Calculated properties

## C₂₄H₁₆S₂ (P2₁, no. 4), at 1 GPa
B3LYP results
calculated band gap: 2.86 eV

## Ti₂ZrRuN₄ (P-6m2, no. 187), at 3 GPa
hybrid DFT (HSE06) results
calculated band gap: 0.00 eV

## In₂B₂As₃Sb (Fmm2, no. 42)
DFT-PBEsol results
volume: 21.3 Å³ per atom

## CaTiH₆ (R-3m, no. 166)
RPA@r²SCAN results
formation energy: -0.01 eV per atom

## MgTaCo₆ (P4/mmm, no. 123)
BLYP results
density of states within about 0.2 eV of the Fermi level: 1.294 states/eV per atom
spin polarisation near the Fermi level: -88.22 %
largest spin moment on one atom: 1.586 μB

## rock-salt CuH
DFT-PBEsol results
volume: 7.0 Å³ per atom
measured: CuH (P63mc): volume 8.36 Å³/atom (diffraction)

## AgAu₅In₄Sb₄ (P-1, no. 2), at 3 GPa
PET-MAD-S 1.6 (machine-learned potential) results
volume: 23.1 Å³ per atom

## NbWCu₂Al₄ (C222, no. 21), ordered C222 structure
PET-OMAD-S (machine-learned potential) results
formation energy: -0.12 eV per atom

## Hf2Fe2Zn (Immm)
DFT (r2SCAN) results
density of states within about 0.2 eV of the Fermi level: 0.605 states/eV per atom

## HfGeN2O (Cc), -1% biaxial strain in the (001) plane
ωB97X results
calculated smallest direct gap: 9.276 eV

## BiAs₂Te₃ (P-3m1, no. 164), under +2.4% shear between [1-100] and [0001]
HSE06+D3(BJ) results
calculated band gap: 0.16 eV

## ZrNbCN (Pmma, no. 51)
SevenNet-0 (machine-learned potential) results
volume: 11.9 Å³ per atom

## CoWAs2 (P63/mmc)
HSE12s results
calculated band gap: 0.00 eV

## Hf₅Ga₂C₃ (R-3m, no. 166), +1.6% equibiaxial strain in (10-10)
MACE-MPA-0 (machine-learned potential) results
energy relative to the unstrained cell: 6.490 meV/atom
mean in-plane stress, positive in tension: 4.047 GPa

## Sc₂CI₂ (P-3m1, no. 164), -0.5% equibiaxial strain in (0001)
r²SCAN+D3(BJ) results
energy relative to the unstrained cell: 0.744 meV/atom
mean in-plane stress, positive in tension: -0.953 GPa

## SiO₂ (P2₁2₁2₁, no. 19), +1% (001) biaxial strain, out-of-plane dimension fixed
DFT-PBEsol results
electron effective mass: 0.55 electron masses
measured: SiO2 (amorphous): electron mass 0.5 m_e (film, tunnelling effective mass, thermally grown thin oxide, Fowler-Nordheim tunnelling)